First-principles data

Crystal & Space group & Case & Method & Remark & Result & lab value \\
\hline
SnCdTe₂ & - & 2D sheet & r2SCAN & - & direction-averaged hole mass mh (harmonic mean) 0.784 m₀ & - \\
delafossite silver aluminate & R3̄m, rhombohedral & - & PBE & doubtful & direction-averaged hole mass mh (harmonic mean) 1.070 m₀ & - \\
ordered Si₀.₅Ge₀.₅ & R3̄m, rhombohedral & -0.75% biaxial strain in the (0001) plane & PW91 & - & direction-averaged hole mass mh (harmonic mean) 0.091 m₀; E(ε) − E(0) 1.478 meV atom⁻¹; mean biaxial stress (tension positive) -1.410 GPa & - \\
Li4AgCuAs2 & R3m & - & r2SCAN & - & direction-averaged hole mass mh (harmonic mean) 0.131 m₀ & - \\
CSi₁₁ & C2, monoclinic & - & PBE & - & direction-averaged hole mass mh (harmonic mean) 0.248 m₀ & - \\
titanium dioxide (TiO₂) & P3₁21, trigonal & +0.5% uniaxial strain along [0001] & LDA & doubtful & direction-averaged hole mass mh (harmonic mean) 1.609 m₀ & unstrained TiO2 (anatase, I41/amd): hole mass 0.8 m_e \\
YAl₄BN₆ & P3m1, trigonal & - & LDA & doubtful & direction-averaged hole mass mh (harmonic mean) 1.047 m₀ & - \\
InAl5As6 & Pmm2 & - & optB88-vdW & - & direction-averaged hole mass mh (harmonic mean) 0.384 m₀ & - \\
ordered Cd₀.₅Hg₀.₅S₀.₇₅Se₀.₂₅ & R3m, rhombohedral & - & r2SCAN+rVV10 & doubtful: the gap is so narrow that the bands may be inverted & direction-averaged hole mass mh (harmonic mean) 0.117 m₀ & - \\
ordered AlSe₀.₇₅S₀.₂₅ & P3m1, trigonal & +3% biaxial strain in the (0001) plane & r2SCAN & - & direction-averaged hole mass mh (harmonic mean) 0.467 m₀ & - \\
YAl4N5 & I4/m & - & PBEsol & - & direction-averaged hole mass mh (harmonic mean) 0.448 m₀ & - \\
LiC & Immm, orthorhombic & -1% biaxial strain in the (001) plane & PBE & doubtful & direction-averaged hole mass mh (harmonic mean) 1.783 m₀ & - \\
Cs2PtC2 & P-3m1 & -2.25% biaxial strain in the (10-10) plane & GLLB-SC & doubtful & direction-averaged hole mass mh (harmonic mean) 0.482 m₀ & - \\
Ge₂SiN₄ & R3m, rhombohedral & -0.75% biaxial strain in the (0001) plane & PBE & - & direction-averaged hole mass mh (harmonic mean) 0.704 m₀; E(ε) − E(0) 2.209 meV atom⁻¹; mean biaxial stress (tension positive) -4.756 GPa & - \\
ordered Mg₀.₅Zn₀.₅GeO₂ & Cm, monoclinic & - & PBEsol & - & direction-averaged hole mass mh (harmonic mean) 0.794 m₀; total energy minus that of the Pm configuration in which 50% of pairs are unlike -23.12 meV atom⁻¹ & - \\
LiMnPO4 & Pnma & +1.5% uniaxial strain along [001] & PBEsol & not the ground state & direction-averaged hole mass mh (harmonic mean) 3.050 m₀; maximum local spin moment 4.504 μB; E(ε) − E(0) 0.877 meV atom⁻¹; uniaxial stress (tension positive) 2.086 GPa & unstrained LiMnPO4 (olivine, Pnma): ordered moment 4.29 μB (for Mn) \\
ordered Sc₀.₄In₀.₂Al₀.₄N & R3̄m, rhombohedral & - & PBE & - & direction-averaged hole mass mh (harmonic mean) 0.637 m₀ & - \\
colquiriite LiCAF & - & -1.5% biaxial strain in the (0001) plane & LDA & doubtful & direction-averaged hole mass mh (harmonic mean) 8.001 m₀ & - \\
ordered CaZr₀.₅Ti₀.₅O₃ & Pmm2, orthorhombic & - & PBE & doubtful & direction-averaged hole mass mh (harmonic mean) 1.731 m₀ & - \\
ZrSn3S8 & R-3m & +1.6% uniaxial strain along [0001] & r2SCAN+D3(BJ)-ATM & doubtful & direction-averaged hole mass mh (harmonic mean) 0.834 m₀ & - \\
K₃TeF & Pm3̄m, cubic & +2.4% biaxial strain in the (001) plane & PBE & - & direction-averaged hole mass mh (harmonic mean) 0.677 m₀ & - \\
Tl2InSbS4 & P-42m & - & r2SCAN & - & direction-averaged hole mass mh (harmonic mean) 0.652 m₀ & - \\
ordered Hf₀.₅Ti₀.₅O₂ & P4̄m2, tetragonal & at 3 GPa & PBE & doubtful & direction-averaged hole mass mh (harmonic mean) 1.200 m₀ & - \\
TiPt₂S₂Se₄ & - & 2D sheet & GFN1-xTB (tight binding) & - & direction-averaged hole mass mh (harmonic mean) 0.787 m₀ & - \\